First-principles data

According to DFT (LDA), La2Pt2GaAs (Imm2) has a mean density of states in a window of roughly ±0.2 eV centred on EF of 0.487 states/eV per atom.
At the DFT (r2SCAN) level, rhombohedral Sb (R-3m) shows a mean atomic volume of 31.5 Å^3/atom. In experiments on Sb (R-3m), the volume is 29.99 Å³/atom (78 K, diffraction).
According to DFT (LDA), titanium niobium aluminum carbide (TiNbAlC) (No. 164) (+2.4% uniaxial strain along [1-100]) has a ΔE vs. the undeformed cell of 7.036 meV atom⁻¹ and a uniaxial stress (tension positive) of 6.871 GPa.
At the Stillinger-Weber (force field) level, ordered Cd0.2Zn0.8S0.2Se0.8 (No. 160) (+0.75% uniaxial strain along [0001]) shows a ΔE vs. the undeformed cell of 0.355 meV atom⁻¹ and a uniaxial stress (tension positive) of 0.671 GPa.
At the MACE-MPA-0+D3(BJ) (machine-learned potential) level, ordered Rb0.5K0.5CaF3 (No. 225) shows a mean atomic volume of 18.0 Å^3/atom.
At the RPBE level, Cu3In3Sn2 intermetallic (No. 99) shows a mean density of states in a window of roughly ±0.2 eV centred on EF of 0.385 states/eV per atom.
At the SevenNet-0 (machine-learned potential) level, SnGe2O6 (C222) shows a mean atomic volume of 18.7 Å^3/atom.
According to hybrid DFT (HSE06), Sn3SiGe4 (P3m1) (remark: doubtful: the step to a band edge, which was taken from another method's bands, may not hold here) has a calculated smallest direct gap of 0.487 eV.